First-principles data

According to GGA-PBE, L12 scandium trialuminide has a volume per atom of 17 Å3/atom.
At the r²SCAN level, PdHf$_2$ (I4/mmm) (ε$_{biax}$ = +0.5% in the (001) plane) shows a volume per atom of 19 Å3/atom. When unstrained PdHf2 (I4/mmm) is measured, the volume is 19.48 Å³/atom (diffraction).
According to GGA-PBE, fluorite-type LuH2 (Fm-3m) has a volume per atom of 10 Å3/atom. Measurements on it find a volume of 10.62 Å³/atom (diffraction).
At the r²SCAN level, AuScGe (P6$_3$mc) (ε$_{biax}$ = -3% in the (0001) plane) shows a volume per atom of 18 Å3/atom. In experiments on unstrained AuScGe (P63mc), the volume is 18.34 Å³/atom (diffraction).
According to GGA-PBEsol, diamond cubic silicon (Fd-3m) has a volume per atom of 20 Å3/atom. Experiment gives it a volume of 20.02 Å³/atom (diffraction).
At the GGA-PBEsol level, ScInN2 (P4/mmm) shows a volume per atom of 12 Å3/atom.
At the RPBE+SOC level, beta-gallium nitride shows a volume per atom of 12 Å3/atom. As measured, GaN (P63mc) has a volume of 11.52 Å³/atom (diffraction).
At the MACE-MPA-0 (machine-learned potential) level, Al$_2$ScN$_3$ (P3m1) shows a volume per atom of 12 Å3/atom.